First-principles data

## WHfO5 (Pmn2_1)
PBE results
remark: doubtful
m_h* (harmonic average over directions): 3.098 mₑ

## L21 AlRu2Nb
PBE results
cell length a: 6.184 Å
density ρ: 9.046 g/cm3
mean distance to the closest neighbouring atom: 2.678 Å
measured: a = 6.135 Å (diffraction)

## VCd2AsO7 (C2/m), applied [100]–[010] shear of +3.6%
LDA results
remark: doubtful: the k-points may have missed a band edge, or a crossing of bands
computed band-gap energy: 2.65 eV

## AgAu3Pd2 (C2/m), (001) in-plane biaxial strain of +1%
vdW-DF2 results
mean atomic volume: 19.7 A^3/atom